First-principles data

1. bcc Fe: DFT-r2SCAN lattice constant a 2.863 Å [expt.: a = 2.86 Å (bcc, 298 K)]
2. Fe7Ni in Im-3m: DFT-PBE lattice constant a 5.703 Å
3. AsGaIn2P2 in P3m1, trigonal, Cd(In) (site 4 of 4), 1 in 12: DFT-PBEsol lattice constant a 4.074 Å, lattice constant c 20.36 Å, mean distance from the doped site to its 4 nearest neighbours 2.525 Å, change in volume per atom -0.386 %
4. ClIRb2 in P4/mmm, tetragonal: DFT-PBEsol lattice constant a 4.124 Å, lattice constant c 8.272 Å
5. rocksalt HNa, Mg(Na), 1 in 16: DFT-PBEsol lattice constant a 4.790 Å, mean distance from the doped site to its 6 nearest neighbours 2.090 Å, change in volume per atom -0.037 %
6. AgS3Ta in Cmcm, orthorhombic, P(S) (4-fold site), 5.56% P: DFT-PBE lattice constant a 3.382 Å, lattice constant b 14.35 Å, lattice constant c 7.758 Å, mean distance from the doped site to its 4 nearest neighbours 2.493 Å, change in volume per atom -0.382 %
7. C3Ta2Ti in P-3m1, trigonal, B(C) (next to 3 Ta and 3 Ti), 1 in 12: DFT-PBEsol lattice constant a 3.119 Å, lattice constant c 7.614 Å, mean distance from the doped site to its 6 nearest neighbours 2.217 Å, change in volume per atom 0.753 %
8. AsIn2Sb in P-4m2, tetragonal: DFT-PBE lattice constant a 4.540 Å, lattice constant c 6.407 Å
9. GaHSiSr in P3m1, trigonal: DFT-r2SCAN lattice constant a 4.165 Å, lattice constant c 4.985 Å, density 4.133 g/cm³, mean distance to the nearest neighbour 2.099 Å, mean distance from Ga to its nearest neighbour 1.741 Å [expt.: a = 4.188, c = 5.003 Å (diffraction)]
10. OsO2 in P42/mnm, Bi substituting for Os, 1 in 8: DFT-PBEsol lattice constant a 4.548 Å, lattice constant c 3.243 Å, mean distance from the doped site to its 6 nearest neighbours 2.217 Å, change in volume per atom 5.069 %
11. Rh2O3 in R-3c: DFT-PBE lattice constant a 5.176 Å, lattice constant c 14.02 Å, density 7.774 g/cm³, mean distance to the nearest neighbour 2.050 Å, shortest distance between two atoms 2.050 Å [expt.: a = 5.11, c = 13.82 Å (corundum type), density = 8.2 g/cm³ (hexagonal, 298 K)]
12. HfNb2O8Zr in P422, tetragonal: DFT-PBE lattice constant a 5.134 Å, lattice constant c 5.084 Å
13. infinite-layer FeO2Sr in P4/mmm, tetragonal: DFT-PBE lattice constant a 3.910 Å, lattice constant c 3.540 Å [expt.: a = 3.991, c = 3.475 Å (295 K, synchrotron powder X-ray diffraction)]
14. AsP, sheet: DFT-PBEsol lattice constant a 4.406 Å, lattice constant b 10.54 Å, height between the outermost atoms 2.394 Å
15. L12-ordered Fe3Pt: DFT-PBEsol lattice constant a 3.667 Å, density 12.21 g/cm³, mean distance to the nearest neighbour 2.593 Å, shortest distance between two atoms 2.593 Å [expt.: a = 3.73 Å (L1_2 cubic)]
16. GeN4SiSn in P2_1/m, monoclinic: DFT-PBE lattice constant a 8.214 Å, lattice constant b 3.145 Å, lattice constant c 8.309 Å
17. C54 TiSi2 in Fddd, Hf substituting for Ti, 1 in 12: DFT-PBEsol lattice constant a 4.783 Å, lattice constant b 8.211 Å, lattice constant c 8.535 Å, mean distance from the doped site to its 10 nearest neighbours 2.715 Å, change in volume per atom 1.287 %
18. Ta3NbC4 in Cmmm: DFT-r2SCAN lattice constant a 6.323 Å, lattice constant b 8.923 Å, lattice constant c 3.160 Å
19. Na4S4Sn in P-42_1c, tetragonal: DFT-PBEsol lattice constant a 7.795 Å, lattice constant c 6.932 Å, density 2.672 g/cm³, mean distance to the nearest neighbour 2.576 Å, shortest distance between two atoms 2.408 Å [expt.: a = 7.842 Å (single crystal, 296 K, single-crystal X-ray diffraction), density = 2.64 g/cm³ (tetragonal)]
20. NiPdSi2 in P2_1, monoclinic: DFT-PBEsol lattice constant a 4.482 Å, lattice constant b 4.860 Å, lattice constant c 4.641 Å, density 7.276 g/cm³, mean distance to the nearest neighbour 2.402 Å, β of the conventional cell 92.35 °
21. hcp Zn, Ni(Zn), 1 in 36: DFT-r2SCAN lattice constant a 2.719 Å, lattice constant c 4.334 Å, mean distance from the doped site to its 12 nearest neighbours 2.643 Å
22. Ge2ScTaTe2 in P4mm, tetragonal, Bi(Ge), 1 in 8: DFT-PBEsol lattice constant a 3.871 Å, lattice constant c 8.331 Å, mean distance from the doped site to its 8 nearest neighbours 2.900 Å, change in volume per atom 2.938 %
23. CdZnSSe in R3m: DFT-PBEsol lattice constant a 4.051 Å, lattice constant c 19.89 Å, density 5.088 g/cm³, mean distance to the nearest neighbour 2.400 Å, shortest distance between two atoms 2.311 Å
24. AlAsInP in Pmm2, orthorhombic: DFT-PBEsol lattice constant a 4.066 Å, lattice constant b 4.091 Å, lattice constant c 5.768 Å